First-principles data

HSE06+D3(BJ) gives the (001) surface of AlN [Fm-3m] (4.0 Å film) a calculated smallest direct gap of 4.129 eV. Experimentally, AlN (F-43m) has a smallest direct gap of 5.93 eV (film, spectroscopic ellipsometry).
DFT-LDA predicts that the (11-20) surface of TiMoN2 [P-6m2] (8.5 Å film) has a density of states within about 0.2 eV of the Fermi level of 0.516 states/eV per atom.
HSE06 hybrid DFT gives diamond cubic Si [Fd-3m, No. 227] a calculated band gap of 1.21 eV. Measurements on it find a band gap of 1.1 eV (diamond cubic).
GGA-PBE gives a neutral N interstitial in TaNbCN [P3m1, No. 156] (36-atom cell, from the pure elements) (remark: doubtful: it includes the strain energy of another functional's geometry) a formation energy of 2.19 eV.
r2SCANh predicts that 2H-AgCoO2 has a calculated widest gap near the Fermi level of 2.259 eV and a calculated gap between filled and empty levels of 2.259 eV.
HSE06+D3(BJ) predicts that 2H-ZnSe(10-10) (10.3 Å film) has a calculated band gap of 2.85 eV. When bulk ZnSe (wurtzite, P63mc) is measured, the band gap is 2.83 eV (300 K, direct).
r2SCAN meta-GGA gives a Pb substitutional on Al in MoAlB [C2/c, No. 15] (1 in 10) (remark: doubtful: it includes the strain energy of another functional's geometry) a substitution energy of 3.55 eV.
rVV10 predicts that ScSnGeSbSe2S3 [P3m1, No. 156] has an electron effective mass of 0.62 m_e.
r2SCAN meta-GGA gives neutral H at an interstitial site in CaPbMo2O8 [I-4, No. 82] (24-atom cell) (remark: doubtful) a largest spin moment on one atom of 0.414 μB.
r2SCAN meta-GGA gives Cs3KF4 [Pm-3m, No. 221] a formation energy of -2.84 eV/atom.
HSE06@PBE predicts that chalcopyrite MgSnAs2(110) [I-42d, No. 122] (4.3 Å film) has a calculated smallest direct gap of 1.962 eV.
GGA-PBE predicts that Ta2NbGe4Si2(001) [C222, No. 21] (13.4 Å film) has a calculated band gap of 0.00 eV.
HSE06@PBE predicts that a neutral S-site vacancy (site 3 of 3) in CdBe3S3Se [P3m1, No. 156] (32-atom cell) has a calculated widest gap near the Fermi level of 1.269 eV and a calculated gap between filled and empty levels of 1.269 eV.
GGA-PBE gives a neutral N-site vacancy (next to 3 Si) in GeSi5N8 [I-4, No. 82] (28-atom cell, from the pure elements) (remark: doubtful) a formation energy of 4.99 eV.
WC predicts that a freestanding sheet of GaSe has an electron affinity of 3.55 eV.
GGA-PBEsol gives Zr3WRu2Si3(010) [Amm2, No. 38] (11.8 Å film) a work function of 4.02 eV.
GGA-PBE predicts that Ru2CoNiAl2 [P2/m, No. 10] has a lattice constant a of 4.092 Å, a lattice constant b of 2.999 Å, a lattice constant c of 6.517 Å, a density of 8.173 g/cm³, a mean distance to the nearest neighbour of 2.498 Å and a mean distance from Ni to its 8 nearest neighbours of 2.525 Å.
SevenNet-l3i5 (machine-learned potential) gives SrMgF4 [Cmc21] a volume of 14.0 Å³/atom. Measurements on SrMgF4 (P21) find a volume of 13.31 Å³/atom (298 K, diffraction).
SevenNet-0 (machine-learned potential) predicts that CoCu3 [Pm-3m] has a volume of 11.8 Å³/atom.
DFT-LDA predicts that a freestanding sheet of GeSSe [P3m1, No. 156] (1 layer) (remark: doubtful) has an electron affinity of 6.20 eV.
GGA-PBEsol predicts that the (11-20) surface of Cs2TiCl3Br3 [R3m] (7.4 Å film) has an ionization potential of 6.49 eV.
PET-MAD-S 1.6 (machine-learned potential) predicts that a N substitutional on C (site 1 of 3) in ZrTa5C6 [P-3m1, No. 164] (1 in 24) has a substitution energy of -1.47 eV.
optB88-vdW predicts that a S substitutional on C (next to 3 Ti and 3 V) in Ti3VC2N2 [R3m, No. 160] (12.5% S) has a density of states within about 0.4 eV of the Fermi level of 0.365 states/eV per atom.
GGA-PBEsol gives a (11-20) film of Y2C (about 7 Å thick) a calculated band gap of 0.00 eV.